{"formula": "Ba2NH", "sg": "P-3m1", "case": "C substitutional on N, 1-in-9 replacement", "xc": "DFT-HSE06", "calculated largest eigenvalue gap in the neighborhood of the Fermi level [eV]": 0.673, "calculated electronic gap between occupied and empty levels [eV]": 0.606, "net magnetic moment of the simulation cell (spin only) [μ_B]": 1, "highest spin magnetic moment among all atomic sites [μ_B]": 0.378}
{"formula": "YCaNaF6", "sg": "P3", "xc": "DFT-HSE06", "calculated largest eigenvalue gap in the neighborhood of the Fermi level [eV]": 9.946, "calculated electronic gap between occupied and empty levels [eV]": 9.946}
{"formula": "In2CuLiSe4", "sg": "I-42m", "case": "Ge substitutional on In, 1-in-8 replacement", "observed": "undoped In2CuLiSe4 (alloy, I-42d): band gap 1.5 eV", "xc": "DFT-HSE06", "calculated largest eigenvalue gap in the neighborhood of the Fermi level [eV]": 0.711, "calculated electronic gap between occupied and empty levels [eV]": 0.000}
{"formula": "CoLi2GeS4", "sg": "Pc", "xc": "HISS", "calculated largest eigenvalue gap in the neighborhood of the Fermi level [eV]": 3.480, "calculated electronic gap between occupied and empty levels [eV]": 3.480, "highest spin magnetic moment among all atomic sites [μ_B]": 2.594}